Calculated properties

Ga2CoSe4 in I-42m, No. 121 by PET-OMat-S (machine-learned potential) → V/N 24.6 Å3/atom
Ga2CdO4 spinel by HSE06+BSE → real part of the complex refractive index at 589 nm with excitonic effects 2.117
MnCo2Al in Fm-3m by HSE12s → mean density of states in a window of roughly ±0.2 eV centred on E_F 0.251 states/eV per atom, electron spin polarization in an energy window around E_F -5.83 %, maximum local spin moment 4.273 μ_B
Sn2Ge4Si3C3 in Cm, No. 8 by DFT-PBEsol → bulk modulus K 94 GPa
Ta10NiPt in C2/m by SG4 → mean density of states in a window of roughly ±0.4 eV centred on E_F 0.909 states/eV per atom
AlTlLi2Se4 in I-4, No. 82, (001) biaxial strain, ε = -3% by DFT-PBEsol → strain energy per atom 4.949 meV/atom, mean in-plane normal stress in the tension-positive convention -1.114 GPa
CuCs5O2Te in P4/mmm, No. 123, at 1 GPa by DFT-PBEsol → wavenumber of the lowest-lying optical phonon at the Brillouin zone centre (negative if imaginary) 31.51 cm⁻¹
AgPtPd2 in P4/mmm by DFT-PBEsol → c44 101.0 GPa, directionally averaged bare plasma frequency 6.529 eV, intraband plasma energy for polarisation parallel to the basal plane 6.318 eV, intraband plasma frequency ω_p (E ∥ c) 6.933 eV, orientation-averaged ρλ product 6.614 10⁻¹⁶ Ω m², product of resistivity and electron mean free path in the ab plane 6.991 10⁻¹⁶ Ω m²
ordered Cs0.5Rb0.5AgTe in P-3m1, No. 164 by DFT-r2SCAN → V/N 36.2 Å3/atom
BiLiSSe in R3m, No. 160 by DFT-PBEsol → bulk modulus K 44 GPa
AlMn2Mo in Fm-3m, No. 225, -4.5% biaxial (001) strain at constant perpendicular cell length by rVV10 → net magnetic moment μ 0.24 μ_B/atom
BaLi2Te2 in I4/mmm, No. 139 by DFT-HSE06 → calculated VBM–CBM gap 2.05 eV
InAl4Sb5 in I-4m2, -2.4% biaxial strain in the (001) plane, other dimensions held by DFT-HSE06 → calculated lowest direct bandgap 1.676 eV
Al5NbTaTi in P4/mmm, No. 123 by r²SCAN+rVV10 → mean density of states in a window of roughly ±0.2 eV centred on E_F 0.310 states/eV per atom
SnPb2Se3 in P-3m1 by vdW-DF-C09 (remark: doubtful: the gap is so narrow that the bands may be crossed or inverted) → calculated lowest direct bandgap 0.116 eV; vs experiment: SnPb2Se3 (alloy, Fm-3m): band gap = 0.1 eV (film, doped, 2 K, infrared Landau-level magneto-spectroscopy)
HfPd5 in Cmmm, No. 65, in the Pd5Zn lattice by DFT-r2SCAN → mean density of states in a window of roughly ±0.2 eV centred on E_F 0.398 states/eV per atom
CuLa in P6_3/mmc, No. 194, in the LaIr lattice by MS-PBEl (remark: doubtful) → ⟨v_F⟩ 2.711 10⁵ m/s
SnHgCu2Se2STe in Cm, No. 8 by PET-MAD-S 1.6 (machine-learned potential) → bulk modulus K 57 GPa
L21 Ru2TiGe by DFT-r2SCAN → V/N 13.8 Å3/atom
SnCdAg2S2Se2 in C2, No. 5 by r²SCAN+D3(BJ) → V/N 25.7 Å3/atom
PdBaGe2 in R-3m, No. 166 by DFT-PBEsol (remark: without LO-TO splitting) → highest optical phonon frequency at Γ 187 cm⁻¹
L12 AuPd3 by optB88-vdW → calculated VBM–CBM gap 0.00 eV
Mo2VTa3 in P4/mmm, No. 123 by WC → mean density of states in a window of roughly ±0.2 eV centred on E_F 1.070 states/eV per atom
cubic YOF in F-43m, No. 216 by optB88-vdW → wavenumber of the lowest-lying optical phonon at the Brillouin zone centre (negative if imaginary) 254.1 cm⁻¹
montroydite (HgO) in Pnma by HSE06+D3(BJ) → V/N 16.3 Å3/atom; vs experiment: volume = 16.07 Å³/atom (diffraction)
Pt3HfS8 in P-3m1, No. 164, (0001) biaxial strain, ε = +3% by HSE06+D3(BJ) → calculated lowest direct bandgap 1.349 eV, strain energy per atom 24.23 meV/atom, mean in-plane normal stress in the tension-positive convention 7.032 GPa
Pd2Ta in Immm, No. 71 by HISS → wavenumber of the lowest-lying optical phonon at the Brillouin zone centre (negative if imaginary) 125.7 cm⁻¹
PbCsBr3 in Cmcm, No. 63 by PET-OMat-S (machine-learned potential) → V/N 40.7 Å3/atom; vs experiment: PbCsBr3 (Pnma): volume = 39.66 Å³/atom (293 K, diffraction)
PtZrSe2Te2 in P3m1, No. 156, -0.75% [11-20] uniaxial strain by optB88-vdW → mean density of states in a window of roughly ±0.2 eV centred on E_F 0.231 states/eV per atom
Ir3Mo in P6_3/mmc, No. 194, (11-20) biaxial strain, ε = +1.2% by PET-MAD-S 1.6 (machine-learned potential) → V/N 14.7 Å3/atom; vs experiment: unstrained Ir3Mo (P63/mmc): volume = 14.29 Å³/atom (diffraction)
Co2PtFe3 in Cmmm, No. 65 by MACE-MPA-0 (machine-learned potential) (remark: doubtful: it relaxed to a cell whose proportions differ from the given one's by over 8%) → bulk modulus K 182 GPa
LiAuCa in Imm2, No. 44, at 4.5 GPa by DFT-HSE06 → wavenumber of the lowest-lying optical phonon at the Brillouin zone centre (negative if imaginary) 58.59 cm⁻¹